Computed values

crystal  symmetry  system  functional  remark  result  measured
stannite-type copper manganese tin sulfide  -  -  PBE  -  electronic DOS in a window of about ±0.2 eV centered on the Fermi energy 0.136 states/eV per atom; spin polarisation near the Fermi level 19.11 %; maximum local spin moment 4.368 μ_B  ordered moment 4.28 μB (for Mn, at 2 K, by neutron diffraction, on a single crystal)
As2AlB3N6  P3m1  at 8 GPa  r2SCAN  -  electronic DOS in a window of about ±0.4 eV centered on the Fermi energy 0.171 states/eV per atom  -
NaYNi4Si2  P-6m2  -  LDA  -  average volume per atom 15.5 Å³/atom  -
trigonal Hg$_2$Zn$_6$S$_7$Se  P3m1  +2% (11$\bar{2}$0) biaxial strain  PBE  -  lattice parameter a 3.997 Å; length of lattice vector c 26.68 Å; crystal density 5.028 g/cc; mean distance to the closest neighbouring atom 2.409 Å; minimum first-shell distance around S 2.371 Å; longest center-to-vertex distance in the S coordination polyhedron 2.586 Å  -
cubic CoCu$_2$  Fm$\bar{3}$m  -  TPSS  -  average volume per atom 13.8 Å³/atom  -
rhombohedral CuBiSe$_2$  R3m  -  PET-OMat-S (machine-learned potential)  -  lowest zone-center optical phonon frequency (negative if imaginary) 20.02 cm-1  -
orthorhombic InSb (indium antimonide)  Pmmn  -0.5% (100) biaxial strain  MACE-MPA-0 (machine-learned potential)  -  average volume per atom 28.2 Å³/atom  unstrained InSb (F-43m): volume 34.12 Å³/atom (diffraction)
orthorhombic PbRu$_3$O$_8$  Cmmm  -1.5% (001) biaxial strain  PBEsol  -  electronic DOS in a window of about ±0.4 eV centered on the Fermi energy 0.560 states/eV per atom  -
monoclinic Cu$_3$TaAs$_2$I$_2$  Cc  -  PBE  doubtful: it includes the strain energy of another functional's geometry  energy relative to the Cmm2 ordering 3.000 meV/atom  -
orthorhombic SrV$_2$As$_2$O$_{10}$  Fdd2  -  r2SCAN  -  maximum local spin moment 1.090 μ_B  -
monoclinic GaAl$_2$As$_3$  Cc  -  r2SCAN  doubtful  electron effective mass m* 0.33 m₀  -
orthorhombic Mg$_2$CdZnO$_4$  Pmm2  -  PBE+D3(BJ)  doubtful: it includes the strain energy of another functional's geometry  formation enthalpy -1.97 eV atom⁻¹  -